Simulation summary

According to DFT (PBEsol), a (010)-oriented Cd1 Mg1 O4 Zn2 surface (space group Amm2) (7.9 Å film) has an E$_{vac}$ − E$_{CBM}$ of 5.57 eV.
At the DFT (PBEsol) level, a (010)-oriented Si2 Ti1 Zr1 surface (space group Pmc2$_{1}$) (10.3 Å film) shows a surface energy γ of 2.53 J/m².
In the lab, InSe (layered, R3m) shows an electron affinity of 4.45 eV (few layers). According to DFT-LDA, a sheet of InSe (space group R3m) (2 layers) has an E$_{vac}$ − E$_{CBM}$ of 4.74 eV.
At the DFT (PBEsol) level, a Cd-on-Au substitution in Al2 Au1 Cu1 (space group P2$_{1}$/m) (1 in 8) shows a near-Fermi-level density of states (DOS, window half-width ≈ 0.4 eV) of 0.233 states/eV per atom.
According to PW91, Rh1 Ru1 (space group R$\bar{3}$m) (remark: doubtful: it includes the strain energy of another functional's geometry) has a ΔE$_{f}$ of 0.05 eV atom⁻¹.
At the DFT (PBEsol) level, a (001)-oriented Ga2 Hf1 surface (space group I4$_{1}$/amd) (18.9 Å film) shows a surface energy γ of 1.52 J/m².
According to DFT (PBEsol), Ge2 Ni1 Pt1 Ti2 (space group R3m) has a reciprocal of the direction-averaged inverse hole effective mass of 1.027 m0, a Hill shear modulus of 73.41 GPa, a VRH Young's modulus of 191.5 GPa, an elastic tensor component C$_{11}$ of 264.7 GPa and an elastic tensor component C$_{12}$ of 116.0 GPa.
As measured, GaAs0.6P0.4 (alloy, F-43m) has a band gap of 1.91 eV (300 K). At the HSE06@PBE level, As3 Ga5 P2 (space group Imm2) shows a calculated direct gap E$_{g}$,dir of 1.721 eV.
According to DFT (PBE), the (10-10) surface of SiSn (space group P63mc) (3.7 Å film, hydrogen-capped) has an E$_{vac}$ − E$_{CBM}$ of 3.41 eV.
According to DFT (PBEsol), a neutral W-site vacancy (site 2 of 3) in Mo1 Si4 W1 (space group P2) (36-atom cell, from the pure elements) (remark: doubtful: it includes the strain energy of another functional's geometry) has a formation enthalpy of 2.58 eV.
According to rVV10, In1 Sb1 Se3 (space group R3m) has a CBM effective mass of 0.25 m0.
At the r2SCAN meta-GGA level, an As-on-Se substitution in a sheet of gallium selenide (GaSe) (1 in 18) (remark: doubtful) shows an energy of substitution of 1.75 eV.